{"compound": "cobalt monosilicide", "space_group": "P6₃/mmc, hexagonal", "system": "hexagonal wurtzite as starting point", "method": "PW91", "remark": "doubtful: it includes the strain energy of another functional's geometry", "relative total energy (P213 phase taken as zero) [meV per atom]": 639.0}
{"compound": "ZnSn₅O₆", "space_group": "Cm, monoclinic", "method": "r2SCAN+rVV10", "orientationally averaged effective hole mass (harmonic average) [m_e]": 0.692}
{"compound": "Li₂Si", "space_group": "R-3m, rhombohedral", "system": "under uniaxial strain of -3% in the [0001] direction, other dimensions fixed", "method": "MACE-MPA-0 (machine-learned potential)", "elastic strain energy [meV per atom]": 5.378, "longitudinal stress in uniaxial tension (+) or compression (−) [GPa]": -3.454}
{"compound": "B2 ruthenium monoaluminide", "system": "3 GPa", "method": "PET-MAD-S 1.6 (machine-learned potential)", "remark": "without LO-TO splitting", "ω_max(Γ) [1/cm]": 330}
{"compound": "Rb₂NiTe₂", "space_group": "Immm, orthorhombic", "system": "-1% [010] uniaxial strain", "method": "PBE", "remark": "without LO-TO splitting", "ω_max(Γ) [1/cm]": 228}
{"compound": "NbW4", "space_group": "C2/m", "method": "PET-MAD-S 1.6 (machine-learned potential)", "bulk modulus B_0 [GPa]": 209}
{"compound": "CaSc₂Ge₂", "space_group": "P4mm, tetragonal", "method": "r2SCAN", "theoretical electronic band gap [eV]": 0.37}
{"compound": "ordered Sc₀.₂₅Ga₀.₂₅Al₀.₅N", "space_group": "P3m1, trigonal", "method": "PBEsol", "density [g/cc]": 4.021, "mean nearest-neighbour distance [Å]": 1.929, "lattice parameter a [Å]": 3.219, "lattice parameter c [Å]": 10.34, "average distance from the Sc site to its 4 nearest neighbors [Å]": 2.039}
{"compound": "antiperovskite Co₃SnC", "method": "LDA", "DOS within ~0.2 eV of E_F [states/eV per atom]": 1.028, "spin polarization near E_F [%]": 9.91, "largest single-site spin moment (m_max) [μ_B]": 0.292}
{"compound": "ordered Hg₀.₅Zn₀.₅S₀.₅Te₀.₅", "space_group": "R3m, rhombohedral", "method": "PET-OMat-S (machine-learned potential)", "atomic volume [Å³/atom]": 28.2}
{"compound": "Pt3PdGeSi3", "space_group": "Pm", "system": "+1% uniaxial strain along [010]", "method": "r2SCAN", "DOS within ~0.2 eV of E_F [states/eV per atom]": 0.231, "elastic strain energy [meV per atom]": 0.663, "longitudinal stress in uniaxial tension (+) or compression (−) [GPa]": 1.487}
{"compound": "molybdenum trisulphide", "system": "nanosheet", "method": "PBE", "theoretical smallest valence-to-conduction band gap at the same k-point [eV]": 1.365}
{"compound": "RuCoPt₂Si₈", "space_group": "P2/m, monoclinic", "method": "LDA", "density [g/cc]": 7.409, "mean nearest-neighbour distance [Å]": 2.339, "lattice parameter a [Å]": 6.837, "lattice constant b [Å]": 3.892, "lattice parameter c [Å]": 6.935, "lattice parameter β (conventional cell) [°]": 109.8}
{"compound": "AuInTe₂", "space_group": "P-6m2, hexagonal", "method": "LAK", "DOS within ~0.4 eV of E_F [states/eV per atom]": 0.458}
{"compound": "K₂BiAsSnS₆", "space_group": "P3, trigonal", "system": "under biaxial strain of +2% in the (0001) plane", "method": "LDA", "electron band mass [m_e]": 0.71}
{"compound": "GaSiGe₂", "space_group": "P1, triclinic", "system": "P1 atomic arrangement with 62% mixed pairs", "method": "LDA", "atomic volume [Å³/atom]": 17.1}
{"compound": "MoGe", "space_group": "P2₁3, cubic", "system": "under biaxial strain of -1% in the (001) plane", "method": "PBE", "atomic volume [Å³/atom]": 15.4}
{"compound": "ordered K₁.₅Na₀.₅O", "space_group": "Pn-3m, cubic", "system": "4 GPa", "method": "revTPSS", "theoretical smallest valence-to-conduction band gap at the same k-point [eV]": 1.885}
{"compound": "ordered W₀.₅Mo₀.₅SSe", "space_group": "P-6m2, hexagonal", "method": "PBE+D3(BJ)", "orientationally averaged effective hole mass (harmonic average) [m_e]": 0.752}
{"compound": "ferroelectric orthorhombic zirconium oxide", "system": "under biaxial strain of -1% in the (001) plane", "method": "r2SCAN", "atomic volume [Å³/atom]": 11.2, "observed": "unstrained ZrO2 (Pca21): volume 11.28 Å³/atom (diffraction)"}
{"compound": "IrCu", "space_group": "Pm-3m, cubic", "method": "RPBE", "remark": "doubtful", "net magnetic moment μ [μB/atom]": 0.36}
{"compound": "Pb2HgSe3", "space_group": "P-3m1", "method": "PBE0@PBE", "theoretical electronic band gap [eV]": 1.06}
{"compound": "Ge2SSe", "space_group": "Pmn21", "method": "HSE06", "theoretical electronic band gap [eV]": 1.35, "observed": "Ge2SSe (alloy, Pnma): band gap 1.28 eV (optical absorption)"}
{"compound": "ordered ScIn₀.₅Al₀.₅O₃", "space_group": "R3, rhombohedral", "method": "SevenNet-0 (machine-learned potential)", "C44 [GPa]": 77.04, "Hill-averaged Poisson ratio": 0.310, "speed of sound (longitudinal, polycrystalline) [km/s]": 7.594, "speed of sound (shear waves, polycrystal) [km/s]": 3.981, "Debye temperature from elastic constants [K]": 589.9}